Calculated properties

Q: What does r²SCAN give for tetragonal Cu3 Ni1 Ti12 in No. 139?
A: The volume is 15.6 Å³ per atom.

Task: estimate the HSE06+D3 result for monoclinic C₆H₃Cl₃ in No. 15.
Answer: volume 15.3 Å³ per atom

Q: What does r²SCAN give for rhombohedral Ca2 O6 Se1 Zn1 in No. 148?
A: The volume is 11.0 Å³ per atom.

Task: estimate the GGA-PBEsol result for tetragonal Ag2 Li2 S4 Ti1 in No. 121.
Answer: volume 20.2 Å³ per atom

Q: What does GGA-PBEsol give for orthorhombic Ga6 Mn1 Ni5 in No. 71 (biaxially strained by -2% in the (001) plane) (remark: not the ground state)?
A: The volume is 11.7 Å³ per atom.

Q: What does DFT-LDA give for cubic Al1 Co1 Ru1 Zr1 in No. 216?
A: The volume is 13.9 Å³ per atom.

Q: What does PET-OMat-S (machine-learned potential) give for InBP2 in P3m1 (+0.75% biaxial strain in the (0001) plane)?
A: The volume is 18.3 Å³ per atom.

Q: What does r2SCAN+D3(BJ) give for tetragonal Br1 Li1 O2 in No. 138 (biaxially strained by +1.2% in the (001) plane)?
A: The volume is 13.8 Å³ per atom.

Q: What does HSE give for trigonal Cd3 S1 Se3 Zn1 in No. 156 (-0.75% uniaxial deformation along [11̄00])?
A: The volume is 26.6 Å³ per atom.

Task: estimate the MACE-MPA-0 (machine-learned potential) result for HfTiN2H2 in P4mm.
Answer: volume 10.2 Å³ per atom

Q: What does LAK give for spinel-type Li₂MoO₄?
A: The volume is 10.8 Å³ per atom.
In experiments on Li2MoO4 (R-3), the volume is 13.49 Å³/atom (150 K, diffraction).

Q: What does GGA-PBEsol give for La2PdCdSb2O2 in P-4m2?
A: The volume is 21.3 Å³ per atom.

Q: What does rVV10 give for orthorhombic C₅H₃I₂N in No. 42?
A: The volume is 15.8 Å³ per atom.
Experimentally, it has a volume of 16.30 Å³/atom (148 K, diffraction).

Task: estimate the r²SCAN result for orthorhombic Ir1 Si1 Ti1 in No. 62.
Answer: volume 14.5 Å³ per atom

Task: estimate the r²SCAN result for parkerite-type Pd₃Bi₂Se₂ (+0.75% uniaxial deformation along [001]).
Answer: volume 22.4 Å³ per atom

Task: estimate the HSE06+D3(BJ) result for urea phase IV (CH₄N₂O) (at 0.5 GPa).
Answer: volume 8.1 Å³ per atom

Task: estimate the PET-OMat-S (machine-learned potential) result for tetragonal Al2 Fe5 Ga1 in No. 123.
Answer: volume 11.8 Å³ per atom

Q: What does GGA-PBEsol give for tetragonal Cu1 O8 Zn7 in No. 123?
A: The volume is 9.6 Å³ per atom.

Q: What does GGA-PBEsol give for hexagonal C1 Ti1 in No. 194 (at 4 GPa)?
A: The volume is 10.4 Å³ per atom.
When C1 Ti1 (Fm-3m) at ambient pressure is measured, the volume is 10.13 Å³/atom (diffraction).

Task: estimate the PET-OMat-S (machine-learned potential) result for tetragonal B1 La1 Pt3 in No. 99.
Answer: volume 17.0 Å³ per atom

Q: What does OFR2 give for cubic Cd3 Mg1 O1 in No. 221?
A: The volume is 19.8 Å³ per atom.

Q: What does r²SCAN give for orthorhombic ordered Si₂.₅Ge₀.₅C₂ in No. 44 (+2% uniaxial deformation along [100])?
A: The volume is 12.1 Å³ per atom.

Q: What does PET-MAD-S 1.6 (machine-learned potential) give for monoclinic In1 Sb1 Se2 in No. 12?
A: The volume is 30.5 Å³ per atom.

Q: What does GGA-PBEsol give for cubic Fe1 Ge1 Rh1 Ti1 in No. 216?
A: The volume is 13.0 Å³ per atom.